Simulation summary

Q: What does HSE give for ZnCdTe2 [R3m]?
A: The calculated direct band gap is 1.69 eV.

Q: What does HSE give for Al2Be2CaP4 [P-3m1]?
A: The calculated direct band gap is 1.91 eV.

Q: What does HSE give for antifluorite Na2Se?
A: The calculated direct band gap is 2.98 eV, the theoretical density is 2.65 g cm⁻³ and the decomposition energy (negative if stable) is -243 meV atom⁻¹.
When it is measured, the density is 2.625 g/cm³ (C1).

Task: estimate the HSE06+D3 result for YI3 [R-3].
Answer: calculated direct band gap 3.82 eV, theoretical density 4.91 g cm⁻³ and decomposition energy (negative if stable) -201 meV atom⁻¹
As measured, it has a density of 4.62 g/cm³ (trigonal).

Task: estimate the HSE result for SnBr2 [Pnma].
Answer: calculated direct band gap 3.21 eV
When it is measured, the band gap is 3.4 eV.

Task: estimate the HSE result for AlYbLaO4 [I4mm].
Answer: calculated direct band gap 0.99 eV

Task: estimate the r²SCAN+U result for Sn2MnLiO6 [C2/m].
Answer: calculated direct band gap 2.36 eV

Q: What does HSE give for Rb2NiF6 [Fm-3m]?
A: The calculated direct band gap is 4.69 eV.

Task: estimate the GGA-PBEsol result for TaRbO3 [Amm2].
Answer: calculated direct band gap 2.72 eV and calculated band gap including spin-orbit coupling 2.10 eV

Task: estimate the HSE result for Au2ICl [Amm2].
Answer: calculated direct band gap 3.13 eV

Q: What does HSE give for K3Te2Se [P-62m]?
A: The calculated direct band gap is 1.72 eV.

Task: estimate the HSE result for I3Cl [P-1].
Answer: calculated direct band gap 1.93 eV

Q: What does r²SCAN give for NiBaF4 [Cmc2_1]?
A: The calculated direct band gap is 3.23 eV.

Q: What does r²SCAN+rVV10 give for Tl2AgFeF6 [Fm-3m]?
A: The calculated direct band gap is 1.34 eV.

Task: estimate the HSE result for LiKS2O7 [C2].
Answer: calculated direct band gap 7.69 eV

Task: estimate the r²SCAN result for AlCsGe3O8 [P-1].
Answer: calculated direct band gap 4.19 eV

Q: What does HSE give for cubic K3Sb?
A: The calculated direct band gap is 1.36 eV.
In the lab, it shows a band gap of 1.4 eV (cubic, p-type).

Task: estimate the HSE result for PaNa3F8 [I4/mmm].
Answer: calculated direct band gap 6.66 eV

Task: estimate the r²SCAN result for FeLi3F6 [R-3].
Answer: calculated direct band gap 2.70 eV

Q: What does HSE give for Ta4Ag2O11 [C2]?
A: The calculated direct band gap is 3.91 eV.
In the lab, Ta4Ag2O11 (R-3c) shows a band gap of 3.9 eV (powder).

Task: estimate the r²SCAN+U result for NiNaF3 [R3c].
Answer: calculated direct band gap 5.17 eV

Task: estimate the HSE result for gray Se.
Answer: calculated direct band gap 1.81 eV
Experimentally, it has a smallest direct gap of 1.95 eV (at an unstated temperature).

Task: estimate the HSE result for TaLaRa2O6 [Fm-3m].
Answer: calculated direct band gap 5.04 eV, theoretical density 8.63 g cm⁻³ and decomposition energy (negative if stable) -24 meV atom⁻¹

Q: What does HSE give for KIF4 [I4/mcm]?
A: The calculated direct band gap is 4.51 eV.